DFT results

GaAl6PAs6 (space group No. 8) by r2SCAN -> cell length a 13.24 Å, unit-cell parameter b 3.994 Å, c-axis lattice parameter 11.97 Å, volumetric mass density 3.755 g/cm³, avg. NN distance rNN 2.433 Å, conventional unit cell angle β 95.75 °
HfNbAlC (space group No. 164) by PET-OMat-S (machine-learned potential) -> lowest ω_opt(Γ) (< 0 if imaginary) 64.11 cm⁻¹
zeta-niobium pentoxide by MACE-MPA-0 (machine-learned potential) -> volume per atom 12.8 Å^3/atom; vs experiment: volume 11.91 Å³/atom (diffraction)
Mg2GeO4 (magnesium orthogermanate) (space group No. 164), +0.5% isotropic strain within the (0001) plane by r2SCAN -> electron effective mass m* 0.39 m_e